DFT results

Task: estimate the HSE12s result for TaS (#8).
Answer: DOS near EF (about ±0.2 eV) 0.127 states/eV per atom

Q: What does MS0 give for NbTaV (Imma)?
A: The DOS near EF (about ±0.2 eV) is 1.104 states/eV per atom.

Task: estimate the HISS result for Y3C (#71).
Answer: DOS near EF (about ±0.2 eV) 0.866 states/eV per atom and mean carrier speed at the Fermi energy 2.166 10⁵ m/s

Q: What does BEEF-vdW give for AgLaPtAu (#160)?
A: The DOS near EF (about ±0.2 eV) is 0.330 states/eV per atom and the mean carrier speed at the Fermi energy is 6.459 10⁵ m/s.

Q: What does HSE06 hybrid DFT give for CaAuSi (#187)?
A: The DOS near EF (about ±0.2 eV) is 0.303 states/eV per atom and the mean carrier speed at the Fermi energy is 8.495 10⁵ m/s.

Task: estimate the r2SCAN+rVV10 result for ordered Ga1.5Al0.5NSb (#160).
Answer: DOS near EF (about ±0.2 eV) 0.281 states/eV per atom

Task: estimate the HSE06 hybrid DFT result for CaNi3ZnAl (#10) (-0.5% uniaxial deformation along [100]).
Answer: DOS near EF (about ±0.2 eV) 0.382 states/eV per atom

Task: estimate the r2SCAN meta-GGA result for LaAuSeTe (R-3m) (on the lattice of LaAgSeTe).
Answer: DOS near EF (about ±0.2 eV) 0.031 states/eV per atom

Task: estimate the HISS+SOC result for Sc2HfInC (#123) (+0.5% uniaxial deformation along [110]).
Answer: DOS near EF (about ±0.2 eV) 0.319 states/eV per atom, E_strained − E_unstrained 0.335 meV atom⁻¹ and uniaxial stress (tension positive) 1.162 GPa

Task: estimate the AM05 result for W2IrNi (#123).
Answer: DOS near EF (about ±0.2 eV) 0.592 states/eV per atom and mean carrier speed at the Fermi energy 4.524 10⁵ m/s

Task: estimate the HSE12s result for LaY2In (#123).
Answer: DOS near EF (about ±0.2 eV) 0.936 states/eV per atom, mean carrier speed at the Fermi energy 2.921 10⁵ m/s, G_VRH 23.94 GPa, E_VRH 59.46 GPa, C11 61.35 GPa and C12 25.81 GPa

Measurements on Fe0.6Ni0.4 (alloy, Fm-3m) find an ordered moment of 2.44 μB (polycrystal, for Fe, 298 K, disordered, neutron scattering).
Q: What does AM05 give for Fe3Ni2 (#12)?
A: The DOS near EF (about ±0.2 eV) is 1.133 states/eV per atom, the near-EF spin polarization is -46.07 % and the maximum site-projected spin moment is 2.502 μB.

Measurements on GeTe (R3m) find a shear modulus of 20 GPa (resonant ultrasound spectroscopy at room temperature). Measurements on GeTe (rhombohedral, R3m) find a Young's modulus of 58.5 GPa (ceramic, 300 K, derived from ultrasonic sound velocities).
Task: estimate the DFT (PBEsol) result for GeTe (P63/mmc).
Answer: DOS near EF (about ±0.2 eV) 0.188 states/eV per atom, mean carrier speed at the Fermi energy 6.507 10⁵ m/s, G_VRH 26.91 GPa, E_VRH 68.87 GPa, C11 69.70 GPa and C12 34.17 GPa

Q: What does HSE06 hybrid DFT give for TiPt5 (Cmmm)?
A: The DOS near EF (about ±0.2 eV) is 0.572 states/eV per atom.

Q: What does HSE06 hybrid DFT give for GaInNAs (#31) (-3% equibiaxial strain in (001))?
A: The DOS near EF (about ±0.2 eV) is 0.012 states/eV per atom, the E_strained − E_unstrained is 15.08 meV atom⁻¹ and the average in-plane stress (tensile positive) is -4.449 GPa.

Q: What does DFT (PBEsol) give for CaLaCoCu (#38) (in the unit cell of CaLaIrCu)?
A: The DOS near EF (about ±0.2 eV) is 0.803 states/eV per atom and the mean carrier speed at the Fermi energy is 2.829 10⁵ m/s.

Task: estimate the PBEsol+SOC result for HfNbSi2C4 (P3m1).
Answer: DOS near EF (about ±0.2 eV) 0.375 states/eV per atom

Q: What does DFT-LDA give for MoPd3 (#166)?
A: The DOS near EF (about ±0.2 eV) is 0.981 states/eV per atom and the mean carrier speed at the Fermi energy is 4.068 10⁵ m/s.

Task: estimate the DFT (PBEsol) result for ScAuF6 (R-3) (remark: doubtful).
Answer: DOS near EF (about ±0.2 eV) 1.013 states/eV per atom

Q: What does r2SCAN+SOC give for LaCuGa6 (#123) (in the unit cell of LaAgGa6)?
A: The DOS near EF (about ±0.2 eV) is 0.231 states/eV per atom.

Task: estimate the r2SCAN meta-GGA result for BaLaCuO4 (I4mm) (+3% biaxial strain in the (001) plane, other dimensions held).
Answer: DOS near EF (about ±0.2 eV) 0.257 states/eV per atom, E_strained − E_unstrained 21.13 meV atom⁻¹ and average in-plane stress (tensile positive) 7.484 GPa

Q: What does optB88-vdW give for TiSn2Se6 (#12) (-1% equibiaxial strain in (001))?
A: The DOS near EF (about ±0.2 eV) is 0.350 states/eV per atom, the E_strained − E_unstrained is 1.279 meV atom⁻¹ and the average in-plane stress (tensile positive) is -0.737 GPa.

Q: What does HSE06 hybrid DFT give for TaWSe3Te (#156) (+3% equibiaxial strain in (0001))?
A: The DOS near EF (about ±0.2 eV) is 0.378 states/eV per atom.

Q: What does r2SCAN+SOC give for YMoC2 (#194)?
A: The DOS near EF (about ±0.2 eV) is 0.413 states/eV per atom.

Q: What does DFT-LDA give for In3SbSe2 (#139) (+1.6% uniaxial deformation along [110])?
A: The DOS near EF (about ±0.2 eV) is 0.334 states/eV per atom, the E_strained − E_unstrained is 1.907 meV atom⁻¹ and the uniaxial stress (tension positive) is 1.512 GPa.

Task: estimate the HSE06 hybrid DFT result for TiPt2Ge3 (#6) (in the unit cell of HfPt2Ge3).
Answer: DOS near EF (about ±0.2 eV) 0.438 states/eV per atom

Q: What does BEEF-vdW give for Y4CNS2 (#10)?
A: The DOS near EF (about ±0.2 eV) is 0.233 states/eV per atom.

Q: What does r2SCAN meta-GGA give for CaPtPb2O6 (#65) (remark: doubtful: the average over energy may be far from the value at the Fermi level itself, and can even change the other way)?
A: The DOS near EF (about ±0.2 eV) is 0.207 states/eV per atom.

Q: What does optB88-vdW give for VRh3 (#194)?
A: The DOS near EF (about ±0.2 eV) is 0.693 states/eV per atom.

Q: What does r2SCAN+D3(BJ) give for Hf2TaSe4Te2 (P3m1)?
A: The DOS near EF (about ±0.2 eV) is 0.348 states/eV per atom.

Task: estimate the HSE06 hybrid DFT result for SrPb2Bi (P4/mmm) (-0.8% biaxial strain in the (110) plane).
Answer: DOS near EF (about ±0.2 eV) 0.513 states/eV per atom, mean carrier speed at the Fermi energy 6.608 10⁵ m/s, E_strained − E_unstrained 0.913 meV atom⁻¹ and average in-plane stress (tensile positive) -0.561 GPa

Task: estimate the DFT (PBEsol) result for Cu2GaPSe4 (#121).
Answer: DOS near EF (about ±0.2 eV) 0.305 states/eV per atom